Formula & Space group & System & Method & Remark & Highest phonon wavenumber at q = 0 (without LO–TO splitting) [cm^-1] & expt. \\
\hline
Mo$_{2}$SSe$_{3}$ & - & ultrathin sheet, +0.75% in-plane biaxial strain & CHGNet 0.3.0 (machine-learned potential) & without LO-TO splitting & 354 & - \\
GaAlN2 & P3m1 & - & MACE-MPA-0 (machine-learned potential) & without LO-TO splitting & 698 & - \\
MgZnTe2 & P-4m2 & - & DFT (PBEsol) & without LO-TO splitting & 275 & - \\
wurtzite ZnSe & P63mc & +1.2% biaxial strain in the (10-10) plane & PBEsol+D3 & without LO-TO splitting & 236 & unstrained ZnSe (zinc blende, F-43m): highest zone-centre phonon 205 cm⁻¹ (powder, 300 K, Raman scattering) \\
Ga$_{5}$AlP$_{6}$ (gallium aluminum phosphide) & P3m1 & under biaxial strain of -0.5% in the (0001) plane & DFT (PBE) & without LO-TO splitting & 443 & - \\
Ge$_{3}$Si & P$\bar{6}$m2 & under uniaxial strain of +3% in the [0001] direction & DFT (PBEsol) & without LO-TO splitting & 386 & - \\
B2 NiSi & Pm$\bar{3}$m & - & PW91 & without LO-TO splitting & 203 & NiSi (Pnma): highest zone-centre phonon 398 cm⁻¹ (film, Raman scattering at room temperature) \\
Ge & - & - & Tersoff (force field) & without LO-TO splitting & 330 & highest zone-centre phonon 301 cm⁻¹ (Raman spectroscopy) \\
wurtzite InSb & P6$_{3}$mc & - & DFT (PBEsol) & without LO-TO splitting & 175 & InSb (F-43m): highest zone-centre phonon 184.8 cm⁻¹ \\
Sc$_{2}$SeTe$_{2}$ & R$\bar{3}$m & - & rev-vdW-DF2 & without LO-TO splitting & 256 & - \\
ZrTi$_{3}$O$_{8}$ (zirconium titanium oxide) & P2 & - & rigid-ion Morse (force field) & without LO-TO splitting & 880 & - \\
ordered AlTe0.25Se0.25S0.5 & #156 & - & PBE+D3(BJ) & without LO-TO splitting & 467 & - \\